Formula; Space group; Case; observed; Method; Remark; Result
AuCdSb; F-43m; +2.4% uniaxial strain along [001]; -; r²SCAN+D3(BJ); -; "DOS within ~0.2 eV of E_F 0.268 states/eV per atom; ⟨v_F⟩ 8.891 10⁵ m/s"
FeAl2O4F; P1, No. 1; -; -; DFT-r2SCAN; -; total magnetic moment per atom 0.2 Bohr magnetons per atom
HfSe2; P-3m1, No. 164; under 2 GPa pressure; HfSe2 (P-3m1) at ambient pressure: band gap = 1.1 eV; HSEsol; doubtful: the step to a band edge, which was taken from another method's bands, may not hold here; computed electronic band gap 0.5 eV
CsMgBr3; P63/mmc; on the lattice of CsCdBr3; -; DFT-PBEsol; -; computed electronic band gap 4.0 eV
ZrTiN2I2; Pmm2; -2.4% uniaxial strain along [100]; -; PBE+D3(BJ); -; "lattice constant a 3.538 Å; lattice constant b 4.036 Å; cell parameter along the c axis 9.176 Å; ρ_calc 5.334 g/cm^3; mean nearest-neighbor separation 2.326 Å; shortest I–X distance (X in the first shell) 2.808 Å"
ZnAl2SnO6; P-3m1; -; -; PBE+D3(BJ); -; lowest ω_opt(Γ) (< 0 if imaginary) 53.48 cm-1
wurtzite GaAs; -; -; "GaAs (F-43m): Young's modulus = 117 GPa; GaAs (phase not stated): shear modulus = 46.6 GPa (isotropic average)"; Tersoff (force field); -; "isotropic shear modulus μ (Hill approximation) 39.20 GPa; Hill-averaged Young's modulus 99.86 GPa; total energy per atom referenced to the zinc-blende (B3) structure 0.00 meV per atom"
Zr5Sn3Se; P63/mcm, No. 193; ε_biax = +1.6% in the (0001) plane; -; DFT-PBEsol; -; perpendicular strain ε_⊥ along the (0001) normal -0.900 %
RuPtS4; Cmmm, No. 65; under 9 GPa pressure; -; DFT-PBE; -; average volume per atom 17 Å³/atom
InGaAlSb3; P3m1, No. 156; -; -; DFT-PBE; doubtful; "C44 21.89 GPa; isotropic Poisson ratio (VRH) 0.272; hardness (Vickers, empirical estimate) 3.433 GPa; longitudinal wave speed c_L in a polycrystal 3.843 km/s; transverse elastic wave velocity in the polycrystal 2.151 km/s; θ_D from the mean sound velocity 223.4 K"
WMoSeTe3; P3m1; -0.8% biaxial strain in the (0001) plane; -; rev-vdW-DF2; -; perpendicular strain ε_⊥ along the (0001) normal 0.383 %
YHfN2; P4/mmm, No. 123; -; -; PET-OMat-S (machine-learned potential); -; enthalpy of formation -1.8 eV atom⁻¹
chlorargyrite (AgCl); -; -; volume = 21.33 Å³/atom (diffraction); SCAN; -; average volume per atom 21 Å³/atom
ZrNbF6; Fm-3m, No. 225; ε_biax = +1.5% in the (001) plane; -; DFT-PBE; -; average volume per atom 19 Å³/atom
Sr2HfRuO6; C2/m; +4.5% biaxial strain in the (001) plane; -; MS2; -; total magnetic moment per atom 0.2 Bohr magnetons per atom
In3Se2S; -; sheet; -; DFT-r2SCAN; -; valence band maximum below the vacuum level 6.3 eV